First-principles data

Formula, Symmetry, System, Theory, Remark, Calculated band gap Eg [eV], experimental value
tetragonal CaSiN2, "I-42d, no. 122", start: r²SCAN, GW (G0W0 from r²SCAN), -, 6.15, "CaSiN2 (orthorhombic, Pbca): optical gap 4.16 eV (powder, diffuse reflection spectrum)"
orthorhombic rubidium nickel sulfide (Rb2Ni3S4), "Fmmm, no. 69", -, PBE, -, 0.76, -
RbLaO2, P63/mmc, -, PBE, -, 3.45, -
tetragonal scandium zinc silicide (ScZnSi), "I-4m2, no. 119", no spin, r2SCAN, -, 0.00, -
tetragonal potassium thallium gold iodide (KTlAu2I4), "I422, no. 97", -, HSE06, -, 3.46, -
orthorhombic lutetium sulfide (Lu2S3), "Pnma, no. 62", -, HSE06, -, 1.48, "Lu2S3 (corundum, R-3c): band gap 3.18 eV"
thortveitite-type Cu2As2O7, -, -, r2SCAN, -, 1.47, -
rhombohedral Cs2Ca(TeO3)2, "R-3m, no. 166", -, DD-r²SCANH with spin-orbit coupling, -, 6.41, -
trigonal intermetallic Cs2MgSn, "P3121, no. 152", -, HSE06, -, 0.67, -
rhombohedral La2CdS2I4, "R-3m, no. 166", -, HSE06, -, 2.93, -
tetragonal cesium magnesium phosphide (CsMg4P3), "P4/mmm, no. 123", -, HSEsol, -, 1.95, -
RbAuS3, C2/c, -, G0W0 with spin-orbit coupling, -, 3.30, -
tetragonal BiCdO2I, "P4mm, no. 99", -, HSE06, -, 2.63, "BiCdO2I (alloy, I4/mmm): band gap 2.52 eV (nanostructure, optical absorption edge)"
tetragonal cesium scandium sulfide (CsScS2), "I-42d, no. 122", -, HSE06, -, 3.97, -
pyrochlore Lu2Ge2O7, Fd-3m, -, HSE06, -, 5.29, -
bixbyite Al2O3, Ia-3, -, HSE06, -, 7.37, "Al2O3 (phase not stated): band gap 9.1 eV (single crystal, from linear temperature dependence to 0 K, VUV reflectance)"
CsLiAu2Te2, Cccm, -, HSE06, -, 2.19, -
CsNaV2O6, C2/c, -, r2SCAN, -, 3.58, -
RbNaIn2Te4, P4/mcc, -, HSE06, -, 1.55, -
SrMg2Br6, R-3, -, HSE06+D3, -, 5.42, -
monoclinic barium lead fluoride (Ba5Pb11F32), "Pm, no. 6", -, PBE0, -, 6.62, -
Cs3Li5Ge2, P-3m1, -, r2SCAN, -, 0.00, -
cubic intermetallic RbAu, "Fm-3m, no. 225", -, HSE06, -, 2.56, -
GaI, Fm-3m, -, HSE06, -, 1.93, -
trigonal calcium cadmium arsenide (CaCd2As2), "P-3m1, no. 164", -, HSEsol, -, 0.97, -
monoclinic lithium zirconium fluoride (Li2ZrF6), "C2/c, no. 15", -, DD-r²SCANH with spin-orbit coupling, -, 11.10, -
hexagonal yttrium rhodium telluride (Y6RhTe2), "P-62m, no. 189", -, PBE, -, 0.00, -
orthorhombic lithium nickel oxide (Li2NiO2), "Immm, no. 71", -, r2SCAN, -, 1.21, -
SrNd2Te4, I-42d, -, PBE, 4f levels left out, 1.18, -
rhombohedral AlGe2As3, "R3m, no. 160", -, HSE06, -, 0.00, -
Pd3Pt3Cu2Zn4, P4/mmm, -, r2SCAN, -, 0.00, -
monoclinic K3PdP2I, "P21/m, no. 11", -, HSE06, -, 1.90, -